## CaF2 (Fm-3m)
hybrid DFT (HSE06) results
theoretical minimum vertical gap between the valence and conduction bands: 9.72 eV
experiment: smallest direct gap = 11.7 eV (fluorite, single crystal, Γ15-Γ1 interband transition, above exciton peak, reflection spectra)

## Mg2MoO5 (C2/m)
DFT (r2SCAN) results
theoretical minimum vertical gap between the valence and conduction bands: 3.24 eV

## Sc2ZrO5 (P21/c), no spin
r2SCAN+rVV10 results
theoretical minimum vertical gap between the valence and conduction bands: 4.34 eV

## MgZn2GaN3 (P63mc)
hybrid DFT (HSE06) results
theoretical minimum vertical gap between the valence and conduction bands: 1.43 eV

## BaSr2Tc2O7 (No. 139)
hybrid DFT (HSE06) results
theoretical minimum vertical gap between the valence and conduction bands: 3.07 eV

## BiCrGeO5 (No. 15)
r2SCAN+U+rVV10 results
theoretical minimum vertical gap between the valence and conduction bands: 2.13 eV

## RbN (No. 189)
DFT (r2SCAN) results
theoretical minimum vertical gap between the valence and conduction bands: 0.95 eV

## Ni3NbO6 (No. 13)
r2SCAN+U results
theoretical minimum vertical gap between the valence and conduction bands: 0.66 eV

## Ba2O(O2) (No. 141)
DFT (r2SCAN) results
theoretical minimum vertical gap between the valence and conduction bands: 2.88 eV

## PtAu2MoO6 (No. 11)
DFT (r2SCAN) results
theoretical minimum vertical gap between the valence and conduction bands: 0.71 eV

## Sr4Ca4Ti3Ge5O24 (I41/a)
hybrid DFT (HSE06) results
theoretical minimum vertical gap between the valence and conduction bands: 3.92 eV
theoretical E_g (with SOC): 3.91 eV

## Sr3Fe3N5 (No. 2)
hybrid DFT (HSE06) results
theoretical minimum vertical gap between the valence and conduction bands: 2.11 eV

## Li4Hg2O3 (No. 12)
hybrid DFT (HSE06) results
theoretical minimum vertical gap between the valence and conduction bands: 1.89 eV

## Zn3Al2SiO8 (C2/m)
hybrid DFT (HSE06) results
theoretical minimum vertical gap between the valence and conduction bands: 4.69 eV

## SrCoO2F (No. 4)
hybrid DFT (HSE06) results
theoretical minimum vertical gap between the valence and conduction bands: 4.41 eV
density ρ: 5.24 g/cm3

## Co2Al2S5 (No. 82)
r2SCAN+rVV10 results
theoretical minimum vertical gap between the valence and conduction bands: 0.69 eV

## NaSrSnRuO6 (No. 4)
hybrid DFT (HSE06) results
theoretical minimum vertical gap between the valence and conduction bands: 1.98 eV
density ρ: 5.88 g/cm3
energy above the convex hull of competing phases: 68 meV per atom

## CdGaAsO (P-1)
r2SCAN+rVV10 results
theoretical minimum vertical gap between the valence and conduction bands: 0.36 eV

## Zr(HPO4)F2 (No. 12)
hybrid DFT (HSE06) results
theoretical minimum vertical gap between the valence and conduction bands: 6.55 eV

## Cs7(CN)Br6 (No. 146)
r2SCANh results
theoretical minimum vertical gap between the valence and conduction bands: 5.97 eV
density ρ: 4.24 g/cm3
energy above the convex hull of competing phases: 21 meV per atom

## Al2SeO6 (No. 150)
hybrid DFT (HSE06) results
theoretical minimum vertical gap between the valence and conduction bands: 4.90 eV
density ρ: 4.79 g/cm3

## SrLaAlTiO6 (No. 216)
hybrid DFT (HSE06) results
theoretical minimum vertical gap between the valence and conduction bands: 4.53 eV
theoretical E_g (with SOC): 4.51 eV
density ρ: 5.86 g/cm3
energy above the convex hull of competing phases: 14 meV per atom

## Cu2Zn3S4 (No. 115)
r2SCAN+rVV10 results
theoretical minimum vertical gap between the valence and conduction bands: 0.93 eV

## TlNiInI6 (No. 15)
r2SCAN+U results
theoretical minimum vertical gap between the valence and conduction bands: 1.94 eV

## MgSe (No. 62)
hybrid DFT (HSE06) results
theoretical minimum vertical gap between the valence and conduction bands: 3.28 eV
theoretical E_g (with SOC): 3.24 eV
experiment: MgSe (zinc blende, F-43m): band gap = 4.05 eV (300 K); MgSe (zincblende, F-43m): band gap = 4.0 eV

## KAgF4 (No. 63)
hybrid DFT (HSE06) results
theoretical minimum vertical gap between the valence and conduction bands: 4.22 eV
density ρ: 3.40 g/cm3
energy above the convex hull of competing phases: 16 meV per atom
experiment: KAgF4 (KBrF4 type, I4/mcm): density = 3.81 g/cm³ (powder, X-ray density)

## Na2TeI6 (No. 70)
hybrid DFT (HSE06) results
theoretical minimum vertical gap between the valence and conduction bands: 2.55 eV
theoretical E_g (with SOC): 2.13 eV

## Ta2O5 (I41/amd)
r2SCAN+U+rVV10 results
theoretical minimum vertical gap between the valence and conduction bands: 3.35 eV
experiment: Ta2O5 (Amm2): band gap = 4.0 eV (powder, diffuse reflectance)

## PtN2 (No. 205)
hybrid DFT (HSE06) results
theoretical minimum vertical gap between the valence and conduction bands: 2.74 eV
theoretical E_g (with SOC): 2.44 eV

## Ge2VO6 (C2/c)
r2SCAN+U results
theoretical minimum vertical gap between the valence and conduction bands: 1.19 eV

## CsSrI3 (No. 62)
hybrid DFT (HSE06) results
theoretical minimum vertical gap between the valence and conduction bands: 4.56 eV

## YScAl2O6 (No. 31)
hybrid DFT (HSE06) results
theoretical minimum vertical gap between the valence and conduction bands: 6.81 eV